DFT results

LDA gives ZnIn$_2$S$_2$Se$_2$ in Cmm2 a compression modulus of 46 GPa.
PET-MAD-S 1.6 (machine-learned potential) predicts that MoIn$_2$B$_2$ in Imm2 has a compression modulus of 104 GPa.
PBE predicts that elemental silver has a compression modulus of 93 GPa. In the lab, it shows a bulk modulus of 101 GPa.
PBE gives Ca$_3$SSe$_2$ in P$\bar{6}$m2 a compression modulus of 50 GPa.
MACE-MPA-0+D3(BJ) (machine-learned potential) gives ordered Ga$_{0.625}$Al$_{0.375}$Se in P3m1 a compression modulus of 37 GPa.
PBE+D3(BJ) predicts that HfPt3Te8 in C2/m has a compression modulus of 54 GPa.
rVV10 gives SnGeO2 in P4/nmm a compression modulus of 43 GPa.
PET-OMAD-S (machine-learned potential) gives R8 elemental tin in R$\bar{3}$ a compression modulus of 39 GPa. When Sn (I41/amd) is measured, the bulk modulus is 52.9 GPa.